DFT results

* monoclinic GaB2P3 (Cm): HSE calculated widest gap near the Fermi level 1.030 eV, calculated gap between filled and empty levels 1.030 eV
* cubic NbCoSr2O6 (Fm-3m): DD-RSH-CAM calculated widest gap near the Fermi level 5.588 eV, calculated gap between filled and empty levels 5.588 eV
* tetragonal CuSr2LiO4 (P4/mmm), neutral Cu monovacancy, simulation box of 32 atoms: HSE (remark: doubtful) calculated widest gap near the Fermi level 0.681 eV
* monoclinic H2MnAsO5 (C2/c): RS-DDH (remark: not the ground state) calculated widest gap near the Fermi level 4.071 eV, calculated gap between filled and empty levels 4.071 eV, largest spin moment on one atom 3.484 μB
* MgSnSb (P1), neutral Sn vacancy (site 2 of 2), 24-atom cell: HISS calculated widest gap near the Fermi level 0.314 eV, calculated gap between filled and empty levels 0.314 eV
* CdHgZnSe3 (P1): HSE calculated widest gap near the Fermi level 1.134 eV, calculated gap between filled and empty levels 1.134 eV
* trigonal magnesium orthosilicate (P-3m1), Re-on-Mg substitution (site 1 of 2), on 1 of 8 sublattice sites: DFT-LDA calculated widest gap near the Fermi level 3.604 eV, calculated gap between filled and empty levels 0.000 eV [measured: undoped Mg2SiO4 (forsterite, Pnma): optical gap 7.5 eV (single crystal, onset of absorption, possibly excitonic, band gap may be higher, optical transmission)]
* orthorhombic ZnCd5STe5 (Pmm2), neutral S interstitial, simulation box of 24 atoms: DD-PBE0+SOC calculated widest gap near the Fermi level 1.056 eV, calculated gap between filled and empty levels 1.056 eV
* cubic magnesium peroxide (Pa-3): r²SCAN calculated widest gap near the Fermi level 4.691 eV, calculated gap between filled and empty levels 4.691 eV [measured: MgO2 (Pa-3): optical gap 4.41 eV (nanostructure, UV-Vis absorption)]
* M-type gadolinium tantalate (C2/c), Pt-on-Ta substitution, on 1 of 4 sublattice sites: HSE calculated widest gap near the Fermi level 1.945 eV, calculated gap between filled and empty levels 1.453 eV, net spin moment of the cell 29 μB, largest spin moment on one atom 6.943 μB
* triclinic CsPH (P1), K-on-Cs substitution (10-fold site), on 1 of 12 sublattice sites: r2SCAN+D4 calculated widest gap near the Fermi level 2.183 eV, calculated gap between filled and empty levels 2.183 eV
* beta-mercury sulfide, Pb-on-Hg substitution, 6.25% Pb-doped: PBEsol+D3(BJ) calculated widest gap near the Fermi level 0.378 eV, calculated gap between filled and empty levels 0.378 eV [measured: HgS (F-43m): optical gap 0.54 eV (film, absorption edge from transmission and reflection)]
* ilmenite lithium niobate, In-on-Nb substitution, on 1 of 8 sublattice sites: DD-RSH-CAM (remark: doubtful) calculated widest gap near the Fermi level 2.982 eV [measured: undoped LiNbO3 (phase not stated): band gap 4.19 eV (6 K, indirect, optical absorption)]
* GaSe, neutral Ga vacancy in a sheet, 36-atom cell: r²SCAN calculated widest gap near the Fermi level 1.134 eV, calculated gap between filled and empty levels 0.000 eV
* monoclinic GaInScN3 (C2): GGA-PBEsol calculated widest gap near the Fermi level 1.949 eV, calculated gap between filled and empty levels 1.949 eV
* monoclinic calcium orthotellurate (P21/c), Ag-on-Ca substitution (6-fold site), on 1 of 12 sublattice sites: HISS calculated widest gap near the Fermi level 3.100 eV, calculated gap between filled and empty levels 2.551 eV, net spin moment of the cell 1 μB, largest spin moment on one atom 0.605 μB
* orthorhombic ordered Mg0.25Zn0.75Te (Amm2), Cu-on-Zn substitution (site 2 of 2), on 1 of 12 sublattice sites: HSE calculated widest gap near the Fermi level 2.047 eV, calculated gap between filled and empty levels 0.000 eV [measured: undoped Mg0.25Zn0.75Te (alloy, F-43m): band gap 2.4 eV (UV-vis-NIR transmittance)]
* Cs4Tl2Rh2BrCl11 (Pm), close pair: DSH (remark: doubtful: the step to a band edge, which was taken from another method's bands, may not hold here) calculated widest gap near the Fermi level 5.088 eV, calculated gap between filled and empty levels 5.088 eV
* Mg2CdZn2Te5 (I-4m2): HSE calculated widest gap near the Fermi level 2.246 eV, calculated gap between filled and empty levels 2.246 eV
* LiNbO3-type zinc metagermanate, Se-on-Zn substitution, on 1 of 8 sublattice sites: GGA-PBEsol calculated widest gap near the Fermi level 1.837 eV, calculated gap between filled and empty levels 0.066 eV
* Ca3Y3AgS8 (R-3m), neutral Y vacancy, 30-atom cell: RS-DDH calculated widest gap near the Fermi level 1.149 eV, calculated gap between filled and empty levels 1.149 eV, net spin moment of the cell 1 μB, largest spin moment on one atom 0.253 μB
* Rb2Na2ThO4 (C2/m), Ca substituting for Na, 1 in 6: DFT-LDA calculated widest gap near the Fermi level 1.694 eV, calculated gap between filled and empty levels 0.000 eV
* GaPSe4 (P-42c): DFT-LDA calculated widest gap near the Fermi level 1.275 eV, calculated gap between filled and empty levels 1.275 eV
* monoclinic Al2Ga2P3As (C2), neutral Al monovacancy, simulation box of 32 atoms: r2SCAN-L calculated widest gap near the Fermi level 1.424 eV, calculated gap between filled and empty levels 0.000 eV
* InGa3P2Sb2 (C2): SCAN calculated widest gap near the Fermi level 0.600 eV, calculated gap between filled and empty levels 0.600 eV
* YBiCl6 (C2): DD-r2SCANH calculated widest gap near the Fermi level 6.431 eV, calculated gap between filled and empty levels 6.431 eV
* rhombohedral AgNaF6 (R-3): HSE calculated widest gap near the Fermi level 3.544 eV, calculated gap between filled and empty levels 3.544 eV
* monoclinic Ga2In3Y3N8 (Pm), neutral Ga monovacancy (site 1 of 2), simulation box of 32 atoms: DD-r2SCANH calculated widest gap near the Fermi level 1.547 eV, calculated gap between filled and empty levels 1.547 eV, net spin moment of the cell 3 μB, largest spin moment on one atom 0.721 μB
* triclinic SnAg2SrS3Se (P1), In-on-Sn substitution, on 1 of 4 sublattice sites: r2SCAN+D3(BJ)-ATM calculated widest gap near the Fermi level 0.487 eV, calculated gap between filled and empty levels 0.000 eV
* monoclinic BiTl2LaSe4 (P2/m), Sb-on-Bi substitution, on 1 of 4 sublattice sites: SCAN0 calculated widest gap near the Fermi level 1.634 eV, calculated gap between filled and empty levels 1.634 eV
* tetragonal CdSrCs2As2 (P-4m2): r2SCANh calculated widest gap near the Fermi level 1.415 eV, calculated gap between filled and empty levels 1.415 eV
* trigonal Zn5HgS6 (P3m1), Bi-on-S substitution (site 5 of 6), on 1 of 24 sublattice sites: r2SCAN0 calculated widest gap near the Fermi level 0.839 eV, calculated gap between filled and empty levels 0.000 eV